We ran PET-OMat-S (machine-learned potential) on WGeSi in No. 8 and found that its Voigt–Reuss–Hill shear modulus is 137.5 GPa, its Young's modulus E in the Hill approximation is 331.7 GPa, its ν (Hill average) is 0.206, its polycrystalline P-wave velocity is 5.853 km/s, its transverse wave speed c_T in a polycrystalline solid is 3.562 km/s and its Θ_D (elastic) is 480.1 K. We ran DFT-PBEsol on W₃CrO₁₂ in No. 99 (pressurized to 4 GPa) (remark: doubtful) and found that its atomic volume is 13.2 A^3/atom. When SbVSe₄ in No. 187 is calculated with optB88-vdW, the spin polarization P close to the Fermi level is -13.37 % and the largest single-site spin moment (m_max) is 1.124 μB. We ran DFT-PBEsol on Ta₆VSiC₄ in No. 187 and found that its atomic volume is 12.8 A^3/atom. When GaAlN₂ in No. 156 is calculated with DFT-HSE06, the calculated direct gap E_g,dir is 4.007 eV. When CaPd₅ in No. 191 is calculated with DFT-PBEsol, the electronic DOS in a window of about ±0.2 eV centered on the Fermi energy is 0.849 states/eV per atom. We ran DFT-r2SCAN on Rh₆PbGe in No. 187 and found that its electronic DOS in a window of about ±0.2 eV centered on the Fermi energy is 0.792 states/eV per atom. We ran DFT-PBE on half-Heusler MnPdSb (ferromagnetic (111) sheets with alternating magnetization) and found that its density is 7.757 g/cm3 and its avg. NN distance r_NN is 2.700 Å. When Hg₂SeTe in No. 166 is calculated with MACE-MPA-0 (machine-learned potential), the atomic volume is 27.1 A^3/atom. When ScGa2AlO6 in R3 is calculated with DFT-PBE, the CBM effective mass is 0.35 m0. Experiment gives GeS (Pnma) a volume of 20.48 Å³/atom (diffraction). When α-GeS in Pnma is calculated with PET-OMAD-S (machine-learned potential), the atomic volume is 19.7 A^3/atom. We ran MACE-MPA-0+D3(BJ) (machine-learned potential) on NaLiY₂S₄ in No. 1 (P1 ordering) and found that its formation enthalpy is -1.97 eV atom⁻¹. We ran GFN1-xTB (tight binding) on Ga₆P₅As in No. 21 and found that its lowest q = 0 optical phonon frequency ν_opt (minus sign if imaginary) is 77.79 1/cm. We ran HSE06@PBE on Hg₁₁Ga₄P₄Cl₁₆ in No. 12 and found that its calculated band-gap energy is 2.90 eV. When GaVTe4 in P-6m2 is calculated with vdW-DF-cx (remark: doubtful: the cell's symmetry or starting geometry may have kept it from a lower structure), the magnetic moment per atom is 0.13 μB per atom. We ran PBE+D3(BJ) on Zn₃SSe₂ in No. 156 (uniaxially strained by +0.5% along [11̄00]) and found that its calculated direct gap E_g,dir is 1.427 eV. In experiments on MgCu2SiS4 (Pmn21), the volume is 18.83 Å³/atom (293 K, diffraction). When wurtzite-stannite MgCu₂SiS₄ is calculated with DFT-PBE, the atomic volume is 19.1 A^3/atom. We ran DFT-PBEsol on MoAl in No. 65 (uniaxially strained by +1.5% along [100]) and found that its atomic volume is 15.0 A^3/atom. We ran SevenNet-0 (machine-learned potential) on BaSrZr₂O₆ in No. 187 and found that its lowest q = 0 optical phonon frequency ν_opt (minus sign if imaginary) is -181.4 1/cm. We ran DFT-PBEsol on zinc-blende CuCl in F-43m (started as zinc blende) and found that its relative energy vs. the wurtzite polymorph is -0.71 meV atom⁻¹. When Co₈GeSi₃ in No. 44 (pressurized to 4 GPa) is calculated with DFT-PBEsol, the lattice constant a is 3.855 Å, the unit-cell parameter b is 9.649 Å, the c-axis length is 6.676 Å, the density is 8.403 g/cm3, the avg. NN distance r_NN is 2.277 Å and the average distance from the Co site to its first coordination shell is 2.476 Å. We ran DFT-PBEsol on InBiSb₂ in No. 115 and found that its atomic volume is 39.1 A^3/atom. We ran DFT-PBEsol on SrCaNb2O6 in P4/mmm (remark: doubtful) and found that its electronic DOS in a window of about ±0.2 eV centered on the Fermi energy is 0.242 states/eV per atom. We ran PET-MAD-S 1.6 (machine-learned potential) on In4P2AsSb in Cm and found that its formation enthalpy is -0.30 eV atom⁻¹. We ran DFT-PBE on Ga₅AlP₆ in No. 156 (uniaxially strained by +0.5% along [11̄00]) and found that its calculated band-gap energy is 1.32 eV. When CuC₆ in No. 191 is calculated with GFN1-xTB (tight binding), the atomic volume is 9.4 A^3/atom. When zinc-blende InAs in F-43m (+2.4% biaxial strain in the (111) plane, other dimensions held) is calculated with DFT-PBEsol, the avg. NN distance r_NN is 2.664 Å, the minimum distance from In to its nearest neighbors is 2.664 Å and the longest In bond length in the first coordination shell is 2.685 Å. When MnCoSn in No. 194 is calculated with DFT (LDA), the electronic DOS in a window of about ±0.2 eV centered on the Fermi energy is 0.818 states/eV per atom, the spin polarization P close to the Fermi level is -16.83 % and the largest single-site spin moment (m_max) is 2.752 μB. When Ba₂ZrTiO₆ in No. 225 is calculated with DFT-PBEsol, the bulk modulus is 171 GPa. When Al2Ga2PAs3 in Pm is calculated with DFT-PBEsol, the formation enthalpy is -0.39 eV atom⁻¹. We ran DFT-PBE on a 2D form of Bi₂S₃ and found that its conduction band minimum below the vacuum level is 5.37 eV. We ran DFT (LDA) on HgZn₅Te₆ in No. 8 and found that its m_h* (harmonic average over directions) is 0.143 m0.